{"compound": "Mg₃Rh", "space_group": "P1̄", "experimental value": "Mg3Rh (P63cm): volume 18.62 Å³/atom (diffraction)", "method": "r2SCAN", "V/N [Å^3/atom]": 17.9}
{"compound": "Mn₂(BO₃)(CO₃)", "space_group": "P1̄", "method": "r2SCAN", "V/N [Å^3/atom]": 9.6}
{"compound": "HfTaCo", "space_group": "Fmmm", "method": "r2SCAN", "V/N [Å^3/atom]": 16.3}
{"compound": "Mg2SiSe4", "space_group": "Pnma", "system": "no spin", "method": "HSEsol", "V/N [Å^3/atom]": 22.9}
{"compound": "TiI₂F₂", "space_group": "I4/mmm", "method": "r²SCAN+D4", "V/N [Å^3/atom]": 25.8}
{"compound": "ordered Sr₀.₅Ca₀.₅O₂", "space_group": "I4̄2d", "method": "HSE06", "V/N [Å^3/atom]": 13.8}
{"compound": "Sr₂Ni₃Te₂O₁₂", "space_group": "R3", "method": "r2SCAN", "V/N [Å^3/atom]": 13.4}
{"compound": "Tm₂Pd₂In", "space_group": "P4/mbm", "method": "r2SCAN", "V/N [Å^3/atom]": 21.1}